| Crystal | Space group | Case | observed | Method | Result |
|---|---|---|---|---|---|
| open-framework elemental silicon (Si24) | No. 63 | biaxial ε$_∥$ = -0.75%, (001) plane | Si (Cmcm): a = 3.818, b = 10.692, c = 12.637 Å (powder X-ray diffraction, on the paper's own axes); unstrained Si (Si24, Cmcm): density = 2.163 g/cm³ | PBE | cell length a 3.828 Å; b 10.68 Å; cell parameter along the c axis 12.82 Å; volumetric mass density 2.136 g/cc; average nearest-neighbour interatomic distance 2.343 Å; minimum distance from Si to its nearest neighbors 2.337 Å |
| MoRu$_2$Ti | No. 123 | - | - | PBEsol | cell length a 2.952 Å; cell parameter along the c axis 6.543 Å; volumetric mass density 10.07 g/cc; average nearest-neighbour interatomic distance 2.620 Å |
| N$_2$VW | No. 25 | at a pressure of 2.5 GPa | - | PBEsol | cell length a 2.740 Å; b 2.794 Å; cell parameter along the c axis 4.814 Å; volumetric mass density 11.84 g/cc; average nearest-neighbour interatomic distance 2.101 Å; minimum distance from W to its nearest neighbors 2.117 Å |
| MoSSe | P63mc | +0.75% biaxial strain in the (0001) plane | - | PBE+D3(BJ) | cell length a 3.236 Å; cell parameter along the c axis 12.34 Å; volumetric mass density 6.146 g/cc; average nearest-neighbour interatomic distance 2.449 Å; minimum distance from Mo to its nearest neighbors 2.409 Å; distance from Mo to its farthest first-shell neighbor 2.529 Å |